Formula & Symmetry & System & Functional & Remark & Result & expt. \\
\hline
ReSeTe & - & free-standing 2D crystal & r2SCAN & - & vacuum work function 4.2 eV & - \\
NbMoN₂ & P6̄m2 & fixed HfMoN₂ cell & PBEsol & - & mean nearest-neighbour distance 2.192 Å; mean distance d_avg of the 6 nearest atoms from the Nb site 2.217 Å & - \\
Cd₄Se₃Te & P3m1 & -1.2% biaxial strain parallel to (0001) & PBE & - & lattice parameter along the a axis 4.407 Å; c lattice constant 14.72 Å; theoretical density 5.460 g/cm³; mean nearest-neighbour distance 2.700 Å; min. Se–1NN distance 2.674 Å; maximum first-shell bond length around selenium 2.694 Å & - \\
TaNbN₂ & P6̄m2 & +3% biaxial strain parallel to (112̄0) & r2SCAN+D3(BJ)-ATM & - & V/N 11 Å3/atom & - \\
WTe₂ & - & free-standing 2D crystal, uniaxial strain of -3% parallel to the shortest primitive vector & PBEsol & - & E(ε) − E(0) 10.74 meV per atom; uniaxial membrane stress (negative in compression) -3.358 N/m & - \\
Ge₂SeTe & Cm & sheared by +1.2% between the [100] and [010] axes & r2SCAN & doubtful: a label or description may not fit the structure that was computed & E(ε) − E(0) 0.188 meV per atom; shear stress component 0.182 GPa & - \\
BiNbO₄ & I4̄m2 & - & PBE & - & m_h* (harmonic average over directions) 0.804 m₀ & - \\
CuSiO₃ & Pmn2₁ & 2 GPa & PBE+D3(BJ) & - & lattice parameter along the a axis 2.840 Å; b-axis lattice constant 4.271 Å; c lattice constant 9.517 Å; theoretical density 4.016 g/cm³; mean nearest-neighbour distance 1.663 Å; min. Cu–1NN distance 1.801 Å & - \\
Sr₂CuO₂I₂ & I4/mmm & - & LDA & - & computed VBM–CBM gap 0.0 eV & - \\
Cu & Fm3̄m & - & PW91 & - & V/N 12 Å3/atom & volume = 11.81 Å³/atom (diffraction) \\
Zn₂SiO₄ & Pbam & - & PBEsol & - & lattice parameter along the a axis 4.926 Å; b-axis lattice constant 9.368 Å; c lattice constant 2.778 Å; theoretical density 5.772 g/cm³; mean nearest-neighbour distance 1.855 Å & Zn2SiO4 (willemite, R-3): density = 4 g/cm³ (specific gravity of mineral) \\
AlGa₃N₄ & P3m1 & - & r2SCAN & - & computed smallest direct gap 2.801 eV & AlGa3N4 (alloy, P63mc): band gap = 3.95 eV (film, 106 nm, 300 K, spectroscopic ellipsometry) \\
MgB₂Si₂ & Pnnm & - & MACE-MPA-0 (machine-learned potential) & - & lowest optical-branch frequency at the BZ center (negative for an imaginary mode) 98.26 1/cm & - \\
Ge₃SiO₈ & R3̄ & uniaxial [11̄00] strain of +1.6% & PBE+D3(BJ) & - & m_e* 0.20 m₀ & - \\
Mg₂Cd₄Se₃Te₃ & P3m1 & 6 GPa & PBEsol & - & ΔV/V -10.25 % & - \\
macedonite (PbTiO₃) & - & +1.2% biaxial strain parallel to (100) & PBE & doubtful: it includes the strain energy of another functional's geometry & E(ε) − E(0) -4.177 meV per atom & - \\